Computed values

ordered Cd0.75Hg0.25Te (Fmm2), +1.5% uniaxial deformation along [110] | LAK | theoretical electronic band gap 0.8 eV; vs observed: Cd0.75Hg0.25Te (alloy, F-43m): optical gap = 1.15 eV (film, electrodeposited as x = 0.72, annealed at 300 C with Hg loss, optical absorption)
CaTl2As2 (P63/mmc) | optPBE-vdW | theoretical electronic band gap 0.0 eV
Fe6B3N2 (R-3m), at a pressure of 6 GPa | DFT-r2SCAN | theoretical electronic band gap 0.0 eV
AlBN2 (P-6m2) | GW (G0W0@HSE06) | theoretical electronic band gap 4.7 eV
1T-palladium diselenide (P-3m1), +2.4% uniaxial deformation along [0001] | HSE12s | theoretical electronic band gap 0.0 eV; vs observed: unstrained PdSe2 (Pbca): band gap = 0.4 eV (powder, resistivity)
YCuSi (P4/nmm) | TM | theoretical electronic band gap 0.0 eV
TiNi4S4 (I-42m) | DFT-HSE06 | theoretical electronic band gap 0.0 eV
Hf4CoP (P4/mcc) | DFT-r2SCAN | theoretical electronic band gap 0.0 eV